Relaxed structures from a DFT study of Co on Ga's site in Ga2O3 (R-3c)

They can include metastable forms and reference structures, such as a clean host or a free molecule. Learned potentials proposed many of the starting structures, and made any amorphous part.

A periodic cell (CoGa31O48, charge +4, net moment 4 μB), relaxed in DD-RSH-CAM with forces of up to 0.14 eV/Å left:
80
Lattice="-4.9855 -8.6352 0 -9.971 0 0 -4.9855 -2.8784 -8.9624" pbc="T T T"
Ga -14.889 -8.604 -8.681
Ga -10.059 -8.509 -8.682
Ga -12.316 -4.263 -8.688
Ga -7.446 -4.295 -8.75
O -11.537 -2.668 -7.976
O -16.673 -8.737 -7.916
O -9.173 -7.022 -7.869
O -9.134 -4.467 -7.884
O -13.956 -10.055 -7.84
O -11.755 -8.725 -7.813
O -14.222 -6.963 -7.824
O -11.449 -5.731 -7.83
O -6.377 -5.659 -7.846
O -6.735 -2.732 -7.846
O -9.179 -9.76 -7.413
O -13.744 -3.972 -7.258
Ga -7.425 -7.1 -7.152
Ga -12.476 -7.142 -7.014
Ga -9.84 -2.956 -7.044
Co -5.278 -2.789 -6.829
Ga -17.133 -10.148 -6.642
Ga -12.58 -9.995 -6.384
Ga -9.971 -5.812 -6.423
Ga -15.008 -5.834 -6.293
O -8.674 -9.09 -6.225
O -13.318 -3.212 -6.104
O -15.669 -10.227 -5.58
O -13.292 -8.482 -5.556
O -16.065 -7.292 -5.602
O -10.976 -7.231 -5.606
O -8.22 -5.992 -5.618
O -13.258 -5.936 -5.568
O -10.7 -4.224 -5.633
O -8.466 -2.897 -5.605
O -5.769 -4.22 -5.529
O -10.893 -10.277 -5.437
Ga -12.396 -4.435 -4.759
Ga -7.548 -4.349 -4.767
Ga -14.989 -8.664 -4.704
Ga -10.122 -8.689 -4.737
Ga -12.522 -7.229 -4.181
Ga -9.973 -2.896 -4.195
Ga -7.422 -7.1 -4.072
Ga -5.15 -2.932 -3.974
O -9.187 -7.398 -3.474
O -4.228 -1.358 -3.457
O -6.547 -8.639 -3.388
O -11.729 -5.663 -3.366
O -9.008 -4.345 -3.375
O -4.012 -4.31 -3.396
O -11.739 -3.022 -3.442
O -11.518 -8.627 -3.315
O -14.248 -7.332 -3.315
O -6.702 -5.581 -3.319
O -6.837 -3.013 -3.255
O -9.253 -1.312 -3.311
Ga -9.964 -5.79 -2.596
Ga -2.499 -1.456 -2.588
Ga -4.974 -5.751 -2.501
Ga -7.533 -1.405 -2.505
Ga -9.926 -8.661 -1.963
Ga -12.472 -4.309 -1.988
Ga -14.961 -8.612 -1.896
Ga -7.488 -4.273 -1.889
O -8.199 -8.753 -1.158
O -10.619 -7.051 -1.215
O -10.75 -4.484 -1.159
O -3.211 -2.734 -1.17
O -13.443 -5.744 -1.111
O -8.449 -5.721 -1.117
O -5.724 -4.407 -1.114
O -10.905 -1.431 -1.083
O -5.935 -1.436 -1.145
O -13.225 -8.706 -1.022
O -5.72 -7.046 -1.037
O -8.26 -2.672 -0.999
Ga -12.323 -7.125 -0.531
Ga -10.024 -2.971 -0.402
Ga -7.486 -7.162 -0.294
Ga -4.93 -2.841 -0.294

A periodic cell (CoGa31O48, charge +2, net moment 2 μB), relaxed in DD-RSH-CAM with forces of up to 0.12 eV/Å left:
80
Lattice="-4.9855 -8.6352 0 -9.971 0 0 -4.9855 -2.8784 -8.9624" pbc="T T T"
Ga -10.071 -8.529 -8.763
Ga -14.932 -8.65 -8.677
Ga -12.327 -4.274 -8.733
Ga -7.439 -4.328 -8.658
O -9.144 -10.04 -7.899
O -16.705 -8.793 -7.863
O -9.232 -7.066 -7.869
O -14.224 -7.034 -7.857
O -11.473 -5.735 -7.855
O -14.11 -4.295 -7.892
O -13.96 -10.075 -7.832
O -11.736 -8.737 -7.844
O -6.466 -5.783 -7.817
O -9.182 -4.455 -7.847
O -6.696 -2.759 -7.802
O -11.681 -2.705 -7.829
Ga -12.478 -7.157 -7.026
Ga -7.526 -7.238 -7.034
Ga -9.925 -2.903 -7.01
Co -5.1 -2.879 -6.843
Ga -17.322 -10.122 -6.363
Ga -12.503 -10.034 -6.407
Ga -9.982 -5.759 -6.427
Ga -15.069 -5.882 -6.349
O -8.284 -8.599 -5.707
O -13.281 -5.832 -5.7
O -15.651 -10.219 -5.564
O -13.237 -8.475 -5.588
O -15.992 -7.289 -5.567
O -10.973 -7.191 -5.605
O -8.241 -5.93 -5.609
O -10.734 -4.188 -5.613
O -5.751 -4.248 -5.593
O -13.464 -2.866 -5.647
O -8.446 -2.887 -5.595
O -10.777 -10.207 -5.54
Ga -9.973 -8.63 -4.788
Ga -12.478 -4.324 -4.799
Ga -7.5 -4.344 -4.774
Ga -14.937 -8.657 -4.715
Ga -12.448 -7.218 -4.186
Ga -7.465 -7.203 -4.166
Ga -9.966 -2.892 -4.179
Ga -4.999 -2.863 -4.098
O -14.191 -7.322 -3.365
O -9.203 -7.343 -3.39
O -11.72 -5.635 -3.395
O -6.715 -5.632 -3.366
O -8.987 -4.328 -3.365
O -4.002 -4.314 -3.389
O -11.706 -3.007 -3.368
O -6.73 -3.018 -3.35
O -4.214 -1.307 -3.355
O -11.48 -8.641 -3.348
O -6.495 -8.65 -3.331
O -9.21 -1.308 -3.323
Ga -9.97 -5.768 -2.56
Ga -4.975 -5.76 -2.569
Ga -7.473 -1.447 -2.558
Ga -2.485 -1.451 -2.52
Ga -9.928 -8.639 -1.967
Ga -12.462 -4.32 -1.981
Ga -7.48 -4.314 -1.952
Ga -14.952 -8.634 -1.914
O -10.735 -4.489 -1.15
O -5.73 -4.41 -1.155
O -8.201 -8.774 -1.107
O -10.677 -7.071 -1.147
O -5.742 -7.061 -1.103
O -13.443 -5.747 -1.139
O -8.451 -5.749 -1.121
O -3.215 -2.751 -1.132
O -8.223 -2.731 -1.112
O -5.935 -1.43 -1.136
O -13.224 -8.71 -1.041
O -10.89 -1.451 -1.042
Ga -12.383 -7.13 -0.357
Ga -9.968 -2.972 -0.353
Ga -7.485 -7.192 -0.29
Ga -4.936 -2.853 -0.297

A periodic cell (CoGa31O48, charge -1, net moment 3 μB), relaxed in DD-RSH-CAM with forces of up to 0.11 eV/Å left:
80
Lattice="-4.9855 -8.6352 0 -9.971 0 0 -4.9855 -2.8784 -8.9624" pbc="T T T"
Ga -14.953 -8.636 -8.667
Ga -9.958 -8.63 -8.662
Ga -12.46 -4.33 -8.662
Ga -7.485 -4.312 -8.662
O -8.914 -9.994 -7.879
O -14.163 -4.552 -7.879
O -6.827 -2.725 -7.878
O -13.999 -10.065 -7.84
O -11.696 -8.76 -7.843
O -16.667 -8.747 -7.841
O -14.195 -7.093 -7.84
O -9.206 -7.051 -7.841
O -11.473 -5.772 -7.842
O -6.501 -5.754 -7.843
O -9.226 -4.447 -7.842
O -11.706 -2.755 -7.842
Co -4.983 -2.88 -7.075
Ga -12.468 -7.206 -7.015
Ga -7.465 -7.199 -7.015
Ga -9.972 -2.87 -7.015
Ga -17.476 -10.085 -6.435
Ga -12.439 -10.095 -6.434
Ga -9.969 -5.757 -6.431
Ga -14.948 -5.728 -6.435
O -15.717 -10.209 -5.6
O -10.749 -10.17 -5.554
O -13.215 -8.515 -5.599
O -8.232 -8.499 -5.596
O -15.932 -7.19 -5.599
O -10.951 -7.192 -5.598
O -13.21 -5.897 -5.597
O -8.236 -5.894 -5.598
O -10.722 -4.193 -5.598
O -5.761 -4.232 -5.554
O -13.398 -2.878 -5.554
O -8.466 -2.883 -5.596
Ga -14.956 -8.637 -4.788
Ga -9.974 -8.633 -4.771
Ga -12.457 -4.319 -4.771
Ga -7.478 -4.325 -4.771
Ga -12.463 -7.197 -4.187
Ga -7.474 -7.199 -4.188
Ga -9.967 -2.878 -4.187
Ga -4.983 -2.88 -4.247
O -6.494 -8.638 -3.364
O -14.198 -7.326 -3.364
O -9.216 -7.321 -3.366
O -11.7 -5.624 -3.365
O -8.989 -4.326 -3.366
O -3.999 -4.315 -3.36
O -6.717 -3.012 -3.36
O -9.214 -1.306 -3.363
O -4.232 -1.308 -3.359
O -11.49 -8.625 -3.341
O -6.726 -5.64 -3.339
O -11.689 -3.005 -3.34
Ga -9.969 -5.759 -2.53
Ga -4.975 -5.753 -2.535
Ga -7.475 -1.45 -2.535
Ga -2.499 -1.437 -2.535
Ga -9.98 -8.638 -1.952
Ga -12.458 -4.308 -1.952
Ga -7.469 -4.327 -1.952
Ga -14.954 -8.636 -1.945
O -13.219 -8.774 -1.119
O -8.249 -8.768 -1.146
O -10.733 -7.067 -1.123
O -5.736 -7.069 -1.119
O -8.456 -5.765 -1.123
O -13.433 -5.744 -1.145
O -5.734 -4.453 -1.118
O -10.718 -4.447 -1.124
O -8.225 -2.767 -1.147
O -3.249 -2.748 -1.117
O -10.953 -1.437 -1.119
O -5.967 -1.444 -1.117
Ga -12.471 -7.185 -0.289
Ga -7.484 -7.212 -0.289
Ga -9.953 -2.879 -0.289
Ga -4.985 -2.88 -0.296

A periodic cell (CoGa31O48, charge -2, net moment 2 μB), relaxed in DD-RSH-CAM:
80
Lattice="-4.9855 -8.6352 0 -9.971 0 0 -4.9855 -2.8784 -8.9624" pbc="T T T"
Ga -14.954 -8.636 -8.668
Ga -9.963 -8.631 -8.664
Ga -12.459 -4.326 -8.663
Ga -7.483 -4.316 -8.663
O -8.918 -9.996 -7.88
O -14.163 -4.548 -7.876
O -6.822 -2.728 -7.875
O -14.003 -10.066 -7.843
O -11.697 -8.758 -7.838
O -16.665 -8.743 -7.84
O -14.194 -7.097 -7.84
O -9.206 -7.056 -7.841
O -11.477 -5.77 -7.844
O -6.503 -5.756 -7.841
O -9.223 -4.444 -7.841
O -11.705 -2.756 -7.839
Co -4.982 -2.88 -7.08
Ga -12.469 -7.204 -7.012
Ga -7.466 -7.199 -7.012
Ga -9.971 -2.87 -7.012
Ga -17.476 -10.086 -6.437
Ga -12.437 -10.097 -6.436
Ga -9.969 -5.759 -6.433
Ga -14.949 -5.728 -6.437
O -15.718 -10.206 -5.602
O -10.746 -10.17 -5.556
O -13.216 -8.518 -5.602
O -8.231 -8.505 -5.599
O -15.929 -7.19 -5.599
O -10.947 -7.193 -5.595
O -13.213 -5.895 -5.599
O -8.235 -5.89 -5.599
O -10.724 -4.196 -5.6
O -5.761 -4.23 -5.556
O -13.401 -2.879 -5.559
O -8.462 -2.88 -5.595
Ga -14.954 -8.637 -4.787
Ga -9.97 -8.633 -4.769
Ga -12.458 -4.319 -4.771
Ga -7.479 -4.323 -4.769
Ga -4.985 -2.879 -4.253
Ga -12.464 -7.197 -4.19
Ga -7.474 -7.199 -4.19
Ga -9.969 -2.876 -4.191
O -6.496 -8.637 -3.365
O -14.197 -7.324 -3.363
O -9.216 -7.32 -3.366
O -11.701 -5.625 -3.366
O -8.991 -4.325 -3.37
O -4.001 -4.313 -3.363
O -6.715 -3.012 -3.358
O -9.214 -1.308 -3.362
O -4.235 -1.31 -3.359
O -11.492 -8.626 -3.341
O -6.725 -5.641 -3.338
O -11.691 -3.002 -3.34
Ga -9.969 -5.757 -2.529
Ga -4.972 -5.751 -2.535
Ga -7.476 -1.452 -2.535
Ga -2.502 -1.434 -2.535
Ga -9.983 -8.639 -1.952
Ga -12.456 -4.306 -1.954
Ga -7.467 -4.331 -1.953
Ga -14.955 -8.637 -1.946
O -13.22 -8.773 -1.118
O -8.25 -8.768 -1.145
O -10.738 -7.068 -1.123
O -5.735 -7.071 -1.118
O -8.452 -5.769 -1.119
O -13.432 -5.741 -1.145
O -5.733 -4.451 -1.117
O -10.716 -4.441 -1.124
O -8.224 -2.77 -1.147
O -3.25 -2.748 -1.117
O -10.95 -1.436 -1.115
O -5.966 -1.445 -1.113
Ga -12.475 -7.184 -0.286
Ga -7.48 -7.216 -0.285
Ga -9.95 -2.876 -0.285
Ga -4.982 -2.88 -0.293

A periodic cell (CoGa31O48, charge +4, net moment 4 μB), relaxed in DD-RSH-CAM with forces of up to 0.17 eV/Å left:
80
Lattice="-4.9855 -8.6352 0 -9.971 0 0 -4.9855 -2.8784 -8.9624" pbc="T T T"
Ga -14.954 -8.622 -8.676
Ga -10.071 -8.58 -8.735
Ga -7.506 -4.455 -8.721
Ga -12.48 -4.293 -8.65
O -13.925 -10.088 -7.877
O -16.711 -8.798 -7.886
O -9.239 -7.089 -7.872
O -14.204 -7.046 -7.885
O -6.487 -5.807 -7.867
O -11.49 -5.743 -7.851
O -9.201 -4.473 -7.868
O -11.744 -8.803 -7.834
O -11.714 -2.706 -7.837
O -9.204 -10.175 -7.713
O -14.191 -4.368 -7.697
O -6.556 -2.986 -7.682
Ga -9.932 -2.906 -7.087
Ga -12.455 -7.174 -7.024
Ga -7.509 -7.226 -7.036
Co -4.938 -2.979 -6.718
Ga -14.963 -5.848 -6.469
Ga -17.308 -10.079 -6.419
Ga -12.48 -9.974 -6.384
Ga -9.968 -5.772 -6.435
O -8.246 -8.58 -5.687
O -8.367 -2.896 -5.689
O -10.71 -10.275 -5.587
O -15.634 -10.207 -5.59
O -13.231 -8.479 -5.585
O -15.951 -7.227 -5.612
O -10.946 -7.211 -5.61
O -13.233 -5.934 -5.62
O -8.219 -5.906 -5.629
O -10.715 -4.177 -5.623
O -5.654 -4.216 -5.565
O -13.434 -2.877 -5.588
Ga -9.941 -8.62 -4.781
Ga -12.447 -4.437 -4.829
Ga -7.478 -4.348 -4.771
Ga -14.95 -8.605 -4.728
Ga -9.817 -2.836 -4.295
Ga -12.457 -7.216 -4.191
Ga -7.466 -7.179 -4.215
Ga -4.976 -2.863 -3.991
O -11.639 -2.829 -3.495
O -11.469 -8.635 -3.369
O -6.495 -8.602 -3.354
O -9.193 -7.321 -3.39
O -11.732 -5.585 -3.369
O -6.713 -5.604 -3.402
O -8.977 -4.283 -3.403
O -9.184 -1.285 -3.354
O -14.198 -7.316 -3.329
O -3.957 -4.315 -3.335
O -6.729 -2.998 -3.339
O -4.199 -1.286 -3.345
Ga -5.019 -5.767 -2.58
Ga -9.969 -5.73 -2.598
Ga -7.477 -1.409 -2.515
Ga -2.503 -1.308 -2.465
Ga -9.976 -8.628 -1.97
Ga -7.496 -4.254 -1.959
Ga -14.95 -8.615 -1.921
Ga -12.575 -4.431 -1.856
O -10.67 -7.041 -1.16
O -8.504 -5.673 -1.164
O -10.793 -4.419 -1.215
O -5.754 -4.444 -1.153
O -3.259 -2.764 -1.17
O -8.233 -8.757 -1.073
O -13.503 -5.845 -1.058
O -8.266 -2.698 -1.091
O -10.963 -1.426 -1.101
O -5.984 -1.411 -1.12
O -13.249 -8.718 -1.035
O -5.802 -7.097 -1.048
Ga -12.342 -7.198 -0.377
Ga -7.581 -7.096 -0.397
Ga -10.01 -2.92 -0.359
Ga -5.029 -2.862 -0.293

A periodic cell (CoGa31O48, charge +4, net moment 4 μB), relaxed in HSE06 with forces of up to 0.12 eV/Å left:
80
Lattice="-4.9855 -8.6352 0 -9.971 0 0 -4.9855 -2.8784 -8.9624" pbc="T T T"
Ga -7.453 -4.304 -8.753
Ga -14.892 -8.601 -8.673
Ga -10.058 -8.516 -8.681
Ga -12.325 -4.263 -8.685
O -11.535 -2.669 -7.981
O -16.676 -8.739 -7.912
O -9.175 -7.025 -7.868
O -9.137 -4.471 -7.881
O -6.742 -2.74 -7.867
O -13.957 -10.056 -7.84
O -11.755 -8.731 -7.812
O -14.222 -6.96 -7.823
O -11.454 -5.731 -7.832
O -6.376 -5.654 -7.843
O -9.177 -9.76 -7.403
Ga -7.424 -7.105 -7.155
O -13.746 -3.975 -7.246
Ga -12.474 -7.142 -7.018
Ga -9.842 -2.955 -7.047
Co -5.3 -2.791 -6.854
Ga -17.139 -10.159 -6.625
Ga -12.573 -9.988 -6.378
Ga -9.968 -5.81 -6.419
Ga -15.003 -5.828 -6.293
O -8.671 -9.067 -6.213
O -13.31 -3.21 -6.091
O -15.663 -10.227 -5.575
O -13.292 -8.476 -5.557
O -16.063 -7.294 -5.608
O -10.972 -7.229 -5.608
O -8.218 -5.991 -5.619
O -13.256 -5.934 -5.565
O -10.697 -4.222 -5.632
O -8.457 -2.898 -5.61
O -5.766 -4.219 -5.528
O -10.896 -10.275 -5.431
Ga -12.393 -4.432 -4.756
Ga -7.546 -4.35 -4.769
Ga -14.988 -8.659 -4.708
Ga -10.108 -8.684 -4.743
Ga -12.518 -7.228 -4.174
Ga -9.968 -2.895 -4.187
Ga -7.424 -7.102 -4.077
Ga -5.143 -2.934 -3.988
O -9.188 -7.395 -3.473
O -4.217 -1.36 -3.469
O -6.549 -8.639 -3.394
O -11.727 -5.664 -3.358
O -9.007 -4.343 -3.371
O -4.01 -4.312 -3.395
O -11.736 -3.022 -3.441
O -11.514 -8.625 -3.313
O -14.243 -7.332 -3.313
O -6.704 -5.583 -3.32
O -6.835 -3.012 -3.262
O -9.251 -1.313 -3.31
Ga -9.962 -5.791 -2.597
Ga -2.497 -1.457 -2.596
Ga -4.976 -5.751 -2.506
Ga -7.529 -1.405 -2.509
Ga -9.926 -8.662 -1.962
Ga -12.474 -4.312 -1.98
Ga -14.96 -8.612 -1.892
Ga -7.49 -4.269 -1.887
O -8.2 -8.753 -1.166
O -10.617 -7.053 -1.206
O -10.751 -4.484 -1.159
O -3.217 -2.737 -1.171
O -5.936 -1.438 -1.151
O -13.447 -5.747 -1.102
O -8.452 -5.717 -1.118
O -5.727 -4.407 -1.119
O -10.907 -1.431 -1.089
O -13.233 -8.706 -1.01
O -5.725 -7.05 -1.038
O -8.261 -2.67 -1
Ga -12.325 -7.126 -0.52
Ga -10.023 -2.966 -0.404
Ga -7.497 -7.161 -0.307
Ga -4.938 -2.845 -0.3

A periodic cell (CoGa31O48, charge +3, net moment 7 μB), relaxed in HSE06 with forces of up to 0.15 eV/Å left:
80
Lattice="-4.9855 -8.6352 0 -9.971 0 0 -4.9855 -2.8784 -8.9624" pbc="T T T"
Ga -14.954 -8.634 -8.667
Ga -10.068 -8.569 -8.725
Ga -7.488 -4.438 -8.723
Ga -12.348 -4.268 -8.724
O -13.931 -10.071 -7.861
O -16.708 -8.8 -7.861
O -9.243 -7.077 -7.86
O -14.221 -7.028 -7.86
O -11.473 -5.729 -7.861
O -9.19 -4.468 -7.86
O -9.171 -10.081 -7.809
O -11.756 -8.76 -7.83
O -6.471 -5.806 -7.832
O -14.108 -4.284 -7.82
O -6.63 -2.905 -7.808
O -11.677 -2.703 -7.831
Ga -7.528 -7.24 -7.039
Ga -12.471 -7.131 -7.038
Ga -9.906 -2.902 -7.039
Co -4.981 -2.887 -6.787
Ga -17.299 -10.109 -6.376
Ga -12.503 -9.928 -6.375
Ga -15.059 -5.875 -6.373
Ga -9.969 -5.758 -6.418
O -8.278 -8.594 -5.708
O -13.269 -5.809 -5.706
O -8.358 -2.876 -5.71
O -15.618 -10.216 -5.571
O -10.766 -10.199 -5.579
O -13.259 -8.426 -5.569
O -15.987 -7.276 -5.569
O -10.975 -7.186 -5.611
O -8.227 -5.917 -5.613
O -10.704 -4.174 -5.612
O -5.725 -4.234 -5.584
O -13.413 -2.846 -5.578
Ga -9.968 -8.617 -4.792
Ga -12.445 -4.33 -4.79
Ga -7.494 -4.33 -4.791
Ga -14.954 -8.639 -4.699
Ga -12.456 -7.21 -4.172
Ga -7.466 -7.185 -4.171
Ga -9.985 -2.878 -4.171
Ga -4.982 -2.877 -4.064
O -11.486 -8.64 -3.355
O -9.201 -7.336 -3.397
O -11.721 -5.63 -3.394
O -6.716 -5.629 -3.356
O -8.983 -4.304 -3.397
O -3.997 -4.324 -3.365
O -11.705 -3.003 -3.354
O -6.727 -3.012 -3.366
O -4.223 -1.301 -3.363
O -6.499 -8.641 -3.331
O -14.198 -7.319 -3.331
O -9.208 -1.312 -3.331
Ga -9.968 -5.758 -2.581
Ga -4.984 -5.754 -2.564
Ga -7.473 -1.443 -2.564
Ga -2.492 -1.442 -2.562
Ga -9.944 -8.645 -1.967
Ga -12.482 -4.337 -1.966
Ga -7.481 -4.292 -1.967
Ga -14.956 -8.634 -1.899
O -10.674 -7.072 -1.153
O -8.48 -5.712 -1.153
O -10.752 -4.493 -1.153
O -8.21 -8.781 -1.11
O -13.466 -5.773 -1.109
O -5.748 -4.444 -1.146
O -3.249 -2.764 -1.143
O -8.233 -2.723 -1.111
O -5.953 -1.436 -1.145
O -13.237 -8.715 -1.029
O -5.779 -7.11 -1.03
O -10.898 -1.449 -1.032
Ga -7.565 -7.15 -0.371
Ga -12.375 -7.145 -0.372
Ga -9.968 -2.978 -0.371
Ga -4.983 -2.882 -0.3

A periodic cell (CoGa31O48, charge +3, net moment 3 μB), relaxed in HSE06 with forces of up to 0.11 eV/Å left:
80
Lattice="-4.9855 -8.6352 0 -9.971 0 0 -4.9855 -2.8784 -8.9624" pbc="T T T"
Ga -14.954 -8.634 -8.676
Ga -10.058 -8.598 -8.708
Ga -7.467 -4.416 -8.705
Ga -12.38 -4.261 -8.707
O -13.926 -10.076 -7.873
O -16.715 -8.801 -7.872
O -9.245 -7.088 -7.857
O -14.219 -7.022 -7.871
O -11.483 -5.721 -7.858
O -9.179 -4.463 -7.856
O -11.753 -8.764 -7.831
O -6.469 -5.801 -7.832
O -11.681 -2.704 -7.832
O -9.207 -10.177 -7.736
O -14.174 -4.203 -7.742
O -6.521 -2.891 -7.739
Ga -7.525 -7.237 -7.036
Ga -12.472 -7.135 -7.035
Ga -9.909 -2.899 -7.035
Co -4.982 -2.878 -6.79
Ga -17.328 -10.109 -6.39
Ga -12.491 -9.954 -6.389
Ga -15.044 -5.849 -6.386
Ga -9.969 -5.758 -6.415
O -8.265 -8.585 -5.702
O -13.267 -5.824 -5.699
O -8.372 -2.871 -5.705
O -10.741 -10.25 -5.614
O -15.639 -10.215 -5.58
O -13.249 -8.445 -5.579
O -15.976 -7.258 -5.578
O -10.966 -7.198 -5.609
O -8.222 -5.904 -5.611
O -10.719 -4.177 -5.611
O -5.691 -4.184 -5.616
O -13.472 -2.844 -5.614
Ga -9.945 -8.628 -4.799
Ga -12.466 -4.343 -4.798
Ga -7.493 -4.304 -4.8
Ga -14.954 -8.639 -4.714
Ga -12.451 -7.224 -4.173
Ga -7.458 -7.174 -4.172
Ga -10 -2.877 -4.172
Ga -4.983 -2.879 -4.081
O -11.472 -8.66 -3.38
O -9.192 -7.336 -3.391
O -11.726 -5.64 -3.389
O -6.706 -5.608 -3.38
O -8.989 -4.295 -3.392
O -3.999 -4.329 -3.366
O -11.729 -3.005 -3.378
O -6.73 -3.007 -3.366
O -4.219 -1.303 -3.365
O -6.498 -8.636 -3.333
O -14.195 -7.322 -3.332
O -9.212 -1.314 -3.334
Ga -9.969 -5.758 -2.592
Ga -4.986 -5.757 -2.556
Ga -7.476 -1.439 -2.555
Ga -2.488 -1.442 -2.554
Ga -9.938 -8.653 -1.965
Ga -12.49 -4.339 -1.964
Ga -7.479 -4.284 -1.965
Ga -14.955 -8.636 -1.902
O -10.667 -7.077 -1.161
O -8.48 -5.703 -1.159
O -10.759 -4.496 -1.16
O -8.195 -8.779 -1.091
O -13.472 -5.787 -1.089
O -5.749 -4.449 -1.139
O -3.244 -2.763 -1.137
O -8.242 -2.711 -1.091
O -5.958 -1.434 -1.138
O -13.23 -8.715 -1.04
O -5.78 -7.104 -1.042
O -10.902 -1.455 -1.042
Ga -12.362 -7.159 -0.377
Ga -7.559 -7.133 -0.377
Ga -9.986 -2.981 -0.375
Ga -4.983 -2.881 -0.298

A periodic cell (CoGa31O48, charge +2, net moment 6 μB), relaxed in HSE06:
80
Lattice="-4.9855 -8.6352 0 -9.971 0 0 -4.9855 -2.8784 -8.9624" pbc="T T T"
Ga -14.929 -8.623 -8.666
Ga -10.048 -8.567 -8.74
Ga -12.333 -4.287 -8.703
Ga -7.455 -4.341 -8.667
O -14.149 -4.237 -7.952
O -16.692 -8.788 -7.862
O -9.229 -7.076 -7.863
O -14.211 -7.001 -7.852
O -11.468 -5.744 -7.851
O -13.956 -10.064 -7.837
O -9.126 -10.082 -7.807
O -11.725 -8.751 -7.835
O -6.458 -5.771 -7.82
O -9.19 -4.454 -7.846
O -6.694 -2.771 -7.803
O -11.684 -2.705 -7.833
Ga -12.468 -7.162 -7.022
Ga -7.515 -7.231 -7.04
Ga -9.925 -2.892 -7.015
Co -5.072 -2.886 -6.93
Ga -17.353 -10.122 -6.374
Ga -12.485 -10.035 -6.4
Ga -9.974 -5.76 -6.413
Ga -15.053 -5.87 -6.336
O -8.283 -8.586 -5.706
O -13.267 -5.837 -5.687
O -15.663 -10.219 -5.572
O -10.76 -10.206 -5.555
O -13.235 -8.476 -5.589
O -15.988 -7.284 -5.576
O -10.969 -7.193 -5.597
O -8.23 -5.921 -5.609
O -10.731 -4.19 -5.611
O -5.734 -4.241 -5.598
O -13.458 -2.876 -5.626
O -8.443 -2.879 -5.602
Ga -9.967 -8.633 -4.79
Ga -12.47 -4.329 -4.793
Ga -7.494 -4.331 -4.783
Ga -14.943 -8.658 -4.727
Ga -12.452 -7.219 -4.173
Ga -7.468 -7.195 -4.163
Ga -9.971 -2.89 -4.174
Ga -4.985 -2.877 -4.147
O -14.193 -7.324 -3.355
O -9.205 -7.34 -3.392
O -11.718 -5.637 -3.383
O -6.716 -5.631 -3.368
O -8.987 -4.324 -3.368
O -3.999 -4.322 -3.375
O -11.706 -3.012 -3.364
O -6.719 -3.025 -3.364
O -4.219 -1.311 -3.363
O -11.492 -8.645 -3.333
O -6.502 -8.646 -3.347
O -9.211 -1.308 -3.319
Ga -9.968 -5.764 -2.566
Ga -4.981 -5.758 -2.566
Ga -7.468 -1.468 -2.566
Ga -2.489 -1.452 -2.539
Ga -9.937 -8.647 -1.964
Ga -12.467 -4.323 -1.964
Ga -7.476 -4.314 -1.952
Ga -14.967 -8.631 -1.916
O -8.213 -8.773 -1.109
O -10.67 -7.071 -1.149
O -5.755 -7.063 -1.106
O -13.446 -5.765 -1.11
O -8.455 -5.739 -1.12
O -10.734 -4.479 -1.139
O -5.734 -4.426 -1.147
O -3.227 -2.757 -1.123
O -8.221 -2.726 -1.116
O -10.927 -1.448 -1.083
O -5.949 -1.434 -1.133
O -13.258 -8.704 -1
Ga -12.361 -7.136 -0.356
Ga -9.971 -2.932 -0.363
Ga -7.5 -7.187 -0.308
Ga -4.951 -2.871 -0.304

A periodic cell (CoGa31O48, net moment 4 μB), relaxed in HSE06 with forces of up to 0.19 eV/Å left:
80
Lattice="-4.9855 -8.6352 0 -9.971 0 0 -4.9855 -2.8784 -8.9624" pbc="T T T"
Ga -14.953 -8.632 -8.671
Ga -9.969 -8.639 -8.668
Ga -12.453 -4.312 -8.675
Ga -7.478 -4.312 -8.663
O -8.975 -10.057 -7.851
O -6.738 -2.74 -7.861
O -13.984 -10.07 -7.843
O -16.682 -8.754 -7.842
O -11.705 -8.755 -7.844
O -14.2 -7.056 -7.841
O -9.213 -7.066 -7.844
O -11.487 -5.754 -7.844
O -6.495 -5.754 -7.842
O -14.198 -4.42 -7.841
O -9.214 -4.444 -7.842
O -11.701 -2.75 -7.846
Ga -12.462 -7.196 -7.017
Ga -7.478 -7.195 -7.016
Ga -9.97 -2.878 -7.015
Co -4.961 -2.894 -6.988
Ga -17.45 -10.073 -6.435
Ga -12.46 -10.083 -6.446
Ga -14.962 -5.759 -6.42
Ga -9.969 -5.759 -6.43
O -15.713 -10.205 -5.604
O -10.718 -10.22 -5.615
O -13.218 -8.516 -5.608
O -8.236 -8.511 -5.603
O -15.934 -7.202 -5.601
O -10.947 -7.202 -5.604
O -13.221 -5.883 -5.606
O -8.235 -5.889 -5.602
O -10.726 -4.195 -5.603
O -5.752 -4.208 -5.58
O -13.424 -2.874 -5.586
O -8.454 -2.879 -5.602
Ga -14.952 -8.64 -4.778
Ga -9.965 -8.64 -4.776
Ga -12.457 -4.321 -4.772
Ga -7.484 -4.322 -4.771
Ga -12.462 -7.199 -4.193
Ga -7.476 -7.2 -4.187
Ga -9.969 -2.877 -4.19
Ga -4.982 -2.89 -4.174
O -11.482 -8.641 -3.372
O -6.497 -8.638 -3.362
O -14.195 -7.324 -3.364
O -9.211 -7.324 -3.364
O -11.704 -5.633 -3.365
O -6.723 -5.633 -3.357
O -8.992 -4.317 -3.36
O -4.004 -4.323 -3.359
O -11.7 -3.006 -3.358
O -6.719 -3.004 -3.358
O -9.212 -1.312 -3.36
O -4.228 -1.317 -3.364
Ga -9.969 -5.76 -2.536
Ga -4.986 -5.761 -2.533
Ga -7.477 -1.439 -2.535
Ga -2.49 -1.441 -2.533
Ga -14.954 -8.637 -1.946
Ga -9.969 -8.636 -1.95
Ga -12.462 -4.321 -1.947
Ga -7.478 -4.32 -1.943
O -13.214 -8.764 -1.126
O -8.236 -8.767 -1.129
O -10.729 -7.073 -1.126
O -5.739 -7.07 -1.128
O -13.439 -5.757 -1.125
O -8.454 -5.76 -1.119
O -10.726 -4.449 -1.124
O -5.741 -4.445 -1.123
O -8.239 -2.751 -1.116
O -3.247 -2.755 -1.122
O -10.946 -1.442 -1.121
O -5.959 -1.443 -1.126
Ga -12.461 -7.193 -0.294
Ga -7.471 -7.203 -0.295
Ga -9.977 -2.883 -0.3
Ga -4.981 -2.881 -0.295
